Calculated properties

| Compound | Space group | Case | observed | Method | Remark | Result |
|---|---|---|---|---|---|---|
| Tl2O | - | 2D sheet | - | DFT-r2SCAN | - | calculated band-gap energy 1.26 eV |
| Cd2PCl | - | sheet | - | r2SCAN+D3(BJ) | doubtful: it includes the strain energy of another functional's geometry | E_f -0.40 eV per atom |
| HfCoNi | Imma | SL with (m, n) = (1, 1) | - | optB88-vdW | - | D(E) averaged from about 0.4 eV below to about 0.4 eV above EF 1.089 states/eV per atom; largest atomic spin magnetic moment 0.000 μ_B |
| wurtzite AlAs | P63mc | - | AlAs (F-43m): volume = 22.67 Å³/atom (diffraction) | DFT-PBE | - | mean atomic volume 23.5 Å³ per atom |
| CoTe2 | - | sheet, two layers, parallel, Te over Co | - | rev-vdW-DF2 | - | work function φ 5.07 eV |
| CoNiGe4 | P4/mmm | - | - | AM05 | - | D(E) averaged from about 0.4 eV below to about 0.4 eV above EF 0.400 states/eV per atom |
| cubic ZrN | - | - | - | LAK | - | D(E) averaged from about 0.4 eV below to about 0.4 eV above EF 0.329 states/eV per atom |
| Pb3CdTe4 | C2/m | - | - | DFT (LDA) | - | E_f -0.33 eV per atom |
| YNiC2 | Amm2 | - | - | PET-OMat-S (machine-learned potential) | - | mean atomic volume 12.2 Å³ per atom |
| InSn | P4/nmm | SL with (m, n) = (2, 2) | - | PET-OMAD-S (machine-learned potential) | doubtful: it relaxed to a cell whose proportions differ from the given one's by over 8% | mean atomic volume 26.0 Å³ per atom |
| BaAgAs | P63/mmc | - | volume = 27.32 Å³/atom (diffraction) | DFT-r2SCAN | - | mean atomic volume 27.8 Å³ per atom |
| ordered Si0.5Ge0.5 | Pmma | SL with (m, n) = (2, 2) | - | GFN1-xTB (tight binding) | - | Hill-averaged shear modulus GH 39.56 GPa; Young's modulus E in the Hill approximation 101.4 GPa |
| Si3CSn2 | Cm | - | - | revPBE | - | D(E) averaged from about 0.4 eV below to about 0.4 eV above EF 0.404 states/eV per atom |
| TiMoC | P3m1 | - | - | DFT-PBEsol | - | D(E) averaged from about 0.4 eV below to about 0.4 eV above EF 0.613 states/eV per atom |
| Sb2Te3 | - | sheet, two layers, parallel, Te over Te | - | PBE+D3(BJ) | - | bilayer binding energy 0.246 J m-2 |
| TiS2 | - | sheet | - | DFT-HSE06 | - | calculated minimum direct band gap 1.111 eV |
| In2Al2As2BiSb | Pmm2 | SL with (m, n) = (2, 2) | - | BLYP+D3(BJ) | - | E_f -0.20 eV per atom |
| K2PtS2 | Immm | - | volume = 23.82 Å³/atom (diffraction) | DFT (LDA) | - | mean atomic volume 22.6 Å³ per atom |
| Ge4S2TeSe | Pm | SL with (m, n) = (2, 2) | - | DFT (LDA) | doubtful | electron band mass 0.26 m_e |
| LaPtGe | I41md | - | band gap = 0 eV (a metal, no gap) | r2SCAN+rVV10 | - | calculated band-gap energy 0.00 eV |
| Cs2WBr3Cl3 | R-3m | SL with (m, n) = (2, 2) | - | DFT-PBEsol | - | mean atomic volume 31.0 Å³ per atom |
| HfSTe | - | 2D sheet, bilayer, one layer rotated by 180°, Te directly above Te | - | MS2 | - | work function φ 4.81 eV |
| TaMoW6 | R-3m | 2 + 2 superlattice | - | revPBE | - | D(E) averaged from about 0.4 eV below to about 0.4 eV above EF 0.429 states/eV per atom |
| InGaSeTe | - | 2D sheet, bilayer, 0° twist, Te atop In | - | PBE+D3(BJ) | doubtful | E_vac − E_CBM 4.60 eV |
| hcp Mg | - | - | volume = 23.24 Å³/atom (diffraction) | MEAM (force field) | - | mean atomic volume 23.2 Å³ per atom |
| Sb2Se2Te | - | 2D sheet, bilayer, one layer rotated by 180°, Se directly above Se | - | PET-OMAD-S+D3(BJ) (machine-learned potential) | - | bilayer binding energy 0.396 J m-2 |
| MgGeAsP | P-4 | SL with (m, n) = (2, 2) | - | MACE-MPA-0 (machine-learned potential) | - | bulk elastic modulus 63 GPa |
| YAl2SiGe | P-3m1 | SL with (m, n) = (2, 2) | - | PET-OMat-S (machine-learned potential) | - | stiffness matrix element C44 52.94 GPa; polycrystalline Poisson's ratio ν (Hill average) 0.262; polycrystalline longitudinal sound velocity 5.648 km/s; transverse wave speed cT in a polycrystalline solid 3.208 km/s; ΘD (elastic) 387.4 K |
| ZrTiSiGe | Pm | - | - | DFT-PBE | - | mean atomic volume 17.0 Å³ per atom |
| GeBi2Te4 | - | 2D sheet, 180°-twisted bilayer, Te-on-Bi stacking | - | rev-vdW-DF2 | - | unit-cell edge length a 4.316 Å; average nearest-neighbor distance 3.033 Å; thickness t measured between outermost atomic centres 25.56 Å; spacing d between monolayer centers in the bilayer 14.25 Å |
| HfZrW2N4 | P-3m1 | SL with (m, n) = (1, 1) | - | SevenNet-0 (machine-learned potential) | - | mean atomic volume 10.8 Å³ per atom |
| CaMgSi | Pnma | - | - | optB88-vdW | doubtful: it includes the strain energy of another functional's geometry | E_f -0.45 eV per atom |